First-principles data

We ran PBE+D3 on GaSbTe3 in R3m and found that its ΔEf is -0.14 eV/atom. When trilithium borate (Li3BO3) in R3c is calculated with r²SCAN, the ΔEf is -2.39 eV/atom. We ran r²SCAN on Si3KrO6 in I4_1/amd and found that its ΔEf is -2.63 eV/atom. When Li2MnO2 in Immm is calculated with r²SCAN+rVV10, the ΔEf is -1.89 eV/atom. We ran r²SCAN on CsTl2Br2Cl in I4/mmm and found that its ΔEf is -1.39 eV/atom. When the cesium copper vanadium selenide CsCuVSe3 in Cmc2_1 is calculated with r²SCAN, the ΔEf is -0.92 eV/atom. We ran r²SCAN+rVV10 on Tl3OBr in P6_3/mmc and found that its ΔEf is -0.78 eV/atom. We ran r²SCAN+rVV10 on Si2O3(OH)2 in Ccc2 and found that its ΔEf is -2.35 eV/atom. In the lab, Si2O3(OH)2 (phase not stated) shows a formation enthalpy of -499.2 kcal/mol (298 K). When the cadmium gallium aluminum telluride CdGaAlTe4 in I-4 is calculated with r²SCAN, the ΔEf is -0.53 eV/atom. We ran PBE on the cerium osmium boride Ce2Os9B6 in P6/mmm and found that its ΔEf is -0.16 eV/atom. We ran r²SCAN on LiMoN2 in R3m and found that its ΔEf is -0.62 eV/atom. When LiMoN2 (R3) is measured, the formation enthalpy is -390 kJ/mol (high-temperature calorimetry). When the magnesium zirconium bromide Mg2ZrBr6 in P2_1/m is calculated with r²SCAN+rVV10, the ΔEf is -1.62 eV/atom. When Ca2PBr in R-3m is calculated with r²SCAN+rVV10, the ΔEf is -1.81 eV/atom. When Cs2InGaBr6 in Fm-3m is calculated with rev-vdW-DF2, the ΔEf is -1.22 eV/atom. We ran HSE06 on La3LuO4Cl4 in P4mm and found that its ΔEf is -3.27 eV/atom. We ran r²SCAN on Li3SbS3 in R3c and found that its ΔEf is -1.09 eV/atom. We ran r²SCAN+U on V5OF8 in Immm and found that its ΔEf is -2.81 eV/atom. We ran r²SCAN on Lu6TeO12 in R-3 and found that its ΔEf is -3.37 eV/atom. We ran r²SCAN on the sodium osmium tantalum oxide Na2OsTaO6 in P2_1/c and found that its ΔEf is -2.17 eV/atom. When Rb2Se2O3 in P-3m1 is calculated with r²SCAN, the ΔEf is -1.20 eV/atom. When ditellurium bromide (Te2Br) in Cmmm is calculated with rev-vdW-DF2, the ΔEf is -0.03 eV/atom. As measured, Te2Br (phase not stated) has a formation enthalpy of -48.2 kJ/mol (298 K, e.m.f. of galvanic cells). When the iron thorium protactinium nitride Fe2ThPaN4 in P4/mmm is calculated with r²SCAN, the ΔEf is -1.17 eV/atom. We ran r²SCAN+rVV10 on Ga2ZrS4 in P3m1 and found that its ΔEf is -1.21 eV/atom. When plumbous oxide (PbO) in R3m is calculated with optB86b-vdW, the ΔEf is -1.06 eV/atom. Measurements on PbO (litharge, P4/nmm) find a formation enthalpy of -217.3 kJ/mol, or -1.126 eV/atom (298 K).